First-principles data

TaSi (space group Pnma) by DFT-PBEsol => density of states within about 0.2 eV of the Fermi level 0.527 states/eV per atom
MgZnBiI (space group P3m1) by DFT-PBEsol => density 4.981 g/cm³, mean distance to the nearest neighbour 2.744 Å, lattice constant a 4.805 Å, lattice constant c 7.095 Å, mean distance from the Bi site to its 4 nearest neighbours 2.732 Å
B1 SrSe, +2.4% uniaxial strain along [001] by PBE+D3(BJ) => hole mass (harmonic mean over directions) 0.425 m_e, energy relative to the unstrained cell 5.147 meV/atom, uniaxial stress, positive in tension 2.190 GPa
HfWO5 (space group I4mm) by DFT-PBEsol (remark: doubtful) => hole mass (harmonic mean over directions) 1.606 m_e
TaW2MoP4 (space group Cm), +0.8% biaxial strain in the (001) plane by DFT-PBEsol => volume 14.7 Å³ per atom
BiTe (space group R-3m), -1% biaxial strain in the (0001) plane by vdW-DF-cx => density of states within about 0.2 eV of the Fermi level 0.650 states/eV per atom, energy relative to the unstrained cell 1.073 meV/atom, mean in-plane stress, positive in tension -0.509 GPa
LiAgF2 (space group R-3m) by PBE+D3(BJ) => theoretical band gap 1.87 eV
EuPd2Zn2Al (space group P6/mmm) by PBE+U => formation energy -0.61 eV per atom
RuPt5GeSi5 (space group Pm) by PET-OMat-S (machine-learned potential) => formation energy -0.55 eV per atom
ordered Sn0.25Si0.75O2 (space group P3m1) by DFT-r2SCAN => theoretical smallest direct gap 3.877 eV
ScGaO3 (space group R32) by DFT-PBEsol => electron effective mass 0.37 electron masses
Ba2TiSnO6 (space group Pmm2), -1.2% biaxial strain in the (100) plane by DFT-PBE => electron effective mass 0.36 electron masses
WMoSe2Te2 (space group P-6m2) by DFT (LDA) => theoretical band gap 0.46 eV
AlB5P6 (space group Amm2) by PBE+D3(BJ) => volume 16.3 Å³ per atom
Hg2Ge (space group Fm-3m) by DFT (LDA) => density of states within about 0.2 eV of the Fermi level 0.352 states/eV per atom, mean Fermi velocity 9.943 10⁵ m/s
α-quartz SiO2, at 1.5 GPa by HSE06@PBE => theoretical smallest direct gap 8.243 eV; vs observed: SiO2 (P42/mnm) at ambient pressure: optical gap = 8.75 eV (single crystal, 290 K, optical absorption threshold)
LaAgO2 (space group P6_3/mmc) by BLYP => static dielectric constant 12.6
ordered ZrS0.5Se0.75Te0.75 (space group P3m1) by DFT (LDA) => density of states within about 0.4 eV of the Fermi level 0.558 states/eV per atom
KVSe2 (space group R3m) by DFT-PBEsol => magnetic moment 0.50 μB per atom
ordered CdS0.75Se0.25 (space group Pmm2) by DFT-PBE => longest distance from Cd to its first shell of neighbours 2.668 Å
Ge3C (space group P-6m2) by DFT-PBEsol (remark: doubtful) => density of states within about 0.2 eV of the Fermi level 0.258 states/eV per atom
ordered Sc0.5In0.5N (space group R-3m) by DFT-PBE (remark: without LO-TO splitting) => highest zone-center phonon 563 cm⁻¹
InGaS2 (space group R3m) by PBE+D3 => electron effective mass 0.16 electron masses
ordered In0.5Al0.5As0.25Sb0.75 (space group Pmm2) by DFT-PBEsol => bulk modulus 51 GPa